crystal & symmetry & system & measured & method & remark & result \\
\hline
rhombohedral AgAl & R-3m & (0001)-plane biaxial strain: +2.4% & - & DFT-PBE & - & calculated energy band gap 0.00 eV \\
trigonal W₂Mo₂SSe₇ & P3m1 & - & - & DFT (r2SCAN) & doubtful & electron band mass 0.66 m₀ \\
cubic MgPd & Pm-3m & same cell size and shape as MgAg & - & r2SCAN+rVV10 & doubtful & mean Fermi speed 6.599 10⁵ m/s \\
cubic BaZrO3 & Pm-3m & -1.2% uniaxial strain along [111] & - & rigid-ion Morse (force field) & - & lowest optical phonon frequency at Γ (imaginary shown as negative) 133.2 cm⁻¹ \\
cubic bismuth monotelluride & Fm-3m & - & - & PBE+D3(BJ) & - & calculated energy band gap 0.00 eV \\
tetragonal GaSi₂VO₈ & I-4m2 & - & - & SevenNet-l3i5 (machine-learned potential) & - & lowest optical phonon frequency at Γ (imaginary shown as negative) 70.24 cm⁻¹ \\
orthorhombic CuBiCl₄ & Cmmm & - & - & SevenNet-l3i5 (machine-learned potential) & - & E_f -0.78 eV per atom \\
cubic selenium & Pm-3m & (001)-plane biaxial strain: +3.6% & unstrained Se (P21/c): volume 29.25 Å³/atom (150 K, diffraction) & DFT-PBEsol & - & cell volume per atom 22.8 Å³ per atom \\
MnCoNi4Al4 & P4mm & - & - & DFT-PBEsol & - & electronic density of states near the Fermi level (within about 0.2 eV) 0.495 states/eV per atom; near-E_F spin polarization 4.74 %; maximum atom-resolved spin moment 3.122 Bohr magnetons \\
zinc-blende SiGe & - & - & - & GFN1-xTB (tight binding) & - & cell volume per atom 23.1 Å³ per atom \\
monoclinic In₃Ga₂AlP₆ & Cm & - & - & GFN1-xTB (tight binding) & - & cell volume per atom 23.9 Å³ per atom \\
ScPdSn & F-43m & - & - & MACE-MPA-0 (machine-learned potential) & - & lowest optical phonon frequency at Γ (imaginary shown as negative) 136.6 cm⁻¹ \\